Q: What does RPBE give for rock-salt CaS in Fm-3m?
A: The mean atomic volume is 24.2 Å³/atom.
In the lab, it shows a volume of 23.03 Å³/atom (diffraction).

Q: What does vdW-DF3-opt2 give for RbSc(SeO3)2 in P6_3mc?
A: The mean atomic volume is 16.3 Å³/atom.
When RbSc(SeO3)2 (P63mc) is measured, the volume is 16.57 Å³/atom (298 K, diffraction).

Q: What does HSE06 hybrid DFT give for holmium orthoferrite (HoFeO3)?
A: The mean atomic volume is 11.1 Å³/atom.
Experiment gives HoFeO3 (Pnma) a volume of 11.22 Å³/atom (diffraction).

Q: What does revPBE+D3 give for BaSnS2 in P21/c?
A: The mean atomic volume is 28.0 Å³/atom.
Experiment gives it a volume of 28.57 Å³/atom (diffraction).

Q: What does r2SCAN meta-GGA give for ScAu2 in I4/mmm?
A: The mean atomic volume is 18.3 Å³/atom.

Q: What does r2SCAN meta-GGA give for B20 FeGe in P213?
A: The mean atomic volume is 13.2 Å³/atom.
In the lab, it shows a volume of 12.89 Å³/atom (diffraction).

Q: What does GGA-PBE give for GaBr3 in P21/c?
A: The mean atomic volume is 44.1 Å³/atom.
Experiment gives it a volume of 32.76 Å³/atom (diffraction).

Q: What does HSEsol give for AgPd(IO3)3 in P-1?
A: The mean atomic volume is 15.4 Å³/atom.
When AgPd(IO3)3 (P-1) is measured, the volume is 15.61 Å³/atom (173 K, diffraction).